Simulation summary

When ZnO in I-43m is calculated with HSE, the calculated direct band gap is 2.98 eV, the calculated density is 4.52 g/cm3 and the decomposition energy (negative if stable) is 119 meV/atom. In experiments on ZnO (P63mc), the density is 5.67 g/cm³ (298 K). In experiments on ZnO (wurtzite, P63mc), the band gap is 3.37 eV (bulk).

We ran HSE on GaAl3O6 in Cm and found that its calculated direct band gap is 5.88 eV. In experiments on GaAl3O6 (alloy, R-3c), the band gap is 7.88 eV (film, XPS energy-loss onset).